Simulation summary

| Crystal | Symmetry | Case | Method | Result | experimental value |
|---|---|---|---|---|---|
| SrPdCd4(112) surface | No. 63 | - | r2SCAN | γ_surf 0.66 J/m^2 | - |
| Ti3Co2Ga3 | No. 189 | - | r2SCAN | ρ_calc 6.87 g/cm^3; E_hull (compound itself excluded from the hull) 42 meV atom⁻¹; cohesive energy (E_coh) 4.48 eV/atom; total density of states (TDOS) at E_F 0.44 per eV per atom | - |
| zircon-type ScVO4 | I41/amd | start: r²SCAN | G0W0 from r2SCAN | G0W0-corrected r2SCAN minimum direct band gap 4.68 eV; r2SCAN-based G0W0 direct–fundamental gap difference 0.00 eV | optical gap = 3.49 eV (77 K, lowest band of the luminescence excitation spectrum) |
| VMoO2 | Pc | (11-3) surface | r2SCAN+U+rVV10 | γ_surf 1.58 J/m^2 | - |